First-principles data

cubic N1 Ra3 Sb1 (Pm-3m, #221) was studied in r2SCAN+rVV10, where its net magnetic moment μ equals 0.00 Bohr magnetons per atom.
a 6 µm wurtzite GaN layer with a doping concentration of 1×10¹⁶ cm⁻³ was studied in DFT (PBEsol), where its energy relative to the constituent binaries equals 0.0 meV atom⁻¹.
Within r2SCAN+rVV10, GdBrCl2 (P21/m) is found to have a formation energy of -2.50 eV/atom.
trigonal Cu2 La1 Rb1 Sb2 (P-3m1, #164) was studied in DFT (r2SCAN), where its net magnetic moment μ equals 0.00 Bohr magnetons per atom.
Within DFT (r2SCAN), cubic Co2 Ge1 Zr1 (Fm-3m, #225) is found to have a crystallographic density D_x of 8.51 g/cc, an energy above the convex hull of competing phases of 87 meV atom⁻¹, an E_coh of 5.18 eV/atom and a DOS(E_F) of 0.18 per eV per atom.
Si: silicon with 1 C, 2 O and 1 H added, and 1 Si removed, structure d6726a was studied in DFT (r2SCAN), where its energy relative to the initial configuration equals -1.74 eV.
Within PBEsol, In2O3: In2O3 with 2 F and 1 H added, in charge state −1, structure 2985dd is found to have an energy relative to the initial configuration of 1.18 eV.
BaPt (Fm-3m) was studied in DFT (PBE), where its theoretical direct band gap equals 0.31 eV.
Within band alignment in G0W0 (on r2SCAN's bands), the (101) face of tetragonal lead tetrafluoride (PbF4) (I41/amd, #141) is found to have an ionization energy (G0W0) of 12.18 eV and an E_vac − E_CBM (G0W0, most stable face) of 8.27 eV.
CsPd2P2 (I4/mmm) was studied in DFT (PBE), where its theoretical band gap equals 0.00 eV.
AlSbO4 (I41md) was studied in DFT (r2SCAN), where its theoretical direct band gap equals 2.35 eV.
Within r2SCAN, AlN doped to 10^16 cm⁻³ with magnesium, grown at 1400 °C in 10^−1 bar of hydrogen with the anion chemical potential a fraction 1 of the way from the anion-poor to the anion-rich limit, and subsequently annealed at 800 °C (remark: hydrogen from H2 or its compound with the anion, whichever gives it the lower chemical potential) is found to have a position of the Fermi level at room temperature of 0.282 eV and a supersaturation in energy terms of -2.18 eV.
Within r2SCAN, GaP with 30% GaAs, doped with 10^18.3 cm⁻³ Mg, grown at 1000 °C with anion share 0.9 and 10^−1 bar of hydrogen, annealed at 550 °C is found to have a log10 p (cm^-3) of 18.21, an acceptor level above the valence band maximum of 0.0337 eV, a log10 of the compensating charge density in cm⁻³ of 15.76, a log10 of the solid solubility limit in atoms/cm³ of 19.12 and a supersaturation in energy terms of -0.369 eV.
The (001) surface of HfGa2 (I41/amd) was studied in DFT (r2SCAN), where its surface energy γ equals 1.40 J/m2.
Within RPBE, the (001) surface of ThZrSb (I4/mmm) is found to have a dissociative chemisorption energy of CH4 with fragments on neighbouring sites at the RPBE level of -0.11 eV.
hexagonal As1 Rh1 V1 (P-62m, #189) was studied in DFT (r2SCAN), where its average volume per atom equals 14.7 Å3/atom.
the 4H polytype of SiC containing 10^18.4 Al dopant atoms/cm³ after growth at 1625 °C with anion share 0.9 was studied in r2SCAN (remark: in holes, at the solubility limit), where its base-10 logarithm of the doping limit per cm³ equals 19.53.
The (100) face of rock-salt tin arsenide was studied in DFT (PBE), where its electron work function equals 4.26 eV.
The (101) face of tetragonal Au1 Na2 (I4/mcm, #140) was studied in DFT (PBE), where its electron work function equals 2.86 eV.
Within RPBE, the (011) face of orthorhombic Gd1 Ge1 Ni1 (Pnma, #62) is found to have a dissociative chemisorption energy of CH4 with fragments on neighbouring sites at the RPBE level of -0.05 eV.
BaPtSi3 (I4mm) was studied in DFT (PBE), where its formation energy equals -0.62 eV/atom.
Within DFT (r2SCAN), orthorhombic C1 Re2 Si1 Y1 (Cmcm, #63) is found to have an average volume per atom of 15.5 Å3/atom.
The (0001) face of rhombohedral As3 Ni4 Se2 (R3m, #160) was studied in learned potential, on a structure that it relaxed and DFT didn't, where its E_ads(O) (MLIP relaxation and energy) equals 2.41 eV, its OOH adsorption energy from relaxation with a machine-learned potential equals 5.11 eV and its MLP-predicted E_ad of O minus that of OOH on the MLP-relaxed structure equals -2.69 eV.
Silicon-site scandium in monoclinic Al1 B1 C38 N2 Si38 (Pm, #6) was studied in the study of a defect (r2SCAN, against HSE06's band edges), where its defect formation energy E_f (E_F at midgap, most favorable chemical potentials) equals 2.73 eV, its photon energy at the acceptor emission maximum equals 1.78 eV and its classical capture barrier equals 2.76 eV.
rhombohedral Pt3 Rb2 Tl5 (R-3m, #166) was studied in DFT (r2SCAN), where its average volume per atom equals 29.2 Å3/atom.
Y6Pd7 (R-3) was studied in DFT (r2SCAN), where its average volume per atom equals 21.7 Å3/atom.
Within DFT (r2SCAN), ZrO2: monoclinic ZrO2 with 1 C added and 3 O removed, in charge state −1, structure 0b9bea is found to have an energy relative to the initial configuration of -0.91 eV.
Si(111) terminated with 2/3 OCH3 and 1/3 F under +1% strain was studied in LDA, where its E_grafting equals -0.758 eV per site and its ionization energy equals 4.50 eV.
Within DFT (r2SCAN), hexagonal Gd1 Pd1 Tl1 (P-62m, #189) is found to have an average volume per atom of 22.6 Å3/atom. In experiments on it, the volume is 22.09 Å³/atom (diffraction).
Within DFT (r2SCAN), YCu2P2 (P-3m1) is found to have a crystallographic density D_x of 5.49 g/cc, an energy above the convex hull of competing phases of -7 meV atom⁻¹, an E_coh of 4.58 eV/atom and a DOS(E_F) of 0.47 per eV per atom.
orthorhombic C6 Ca2 Ga1 Ir1 (Pmmm, #47) was studied in DFT (r2SCAN), where its formation energy equals -0.27 eV/atom.
Within DFT (r2SCAN), orthorhombic aluminum arsenate (AlAsO4) (Pnma, #62) is found to have a crystallographic density D_x of 4.34 g/cc and an E_coh of 5.12 eV/atom. Experimentally, AlAsO4 (trigonal, P3121) has a density of 3.359 g/cm³.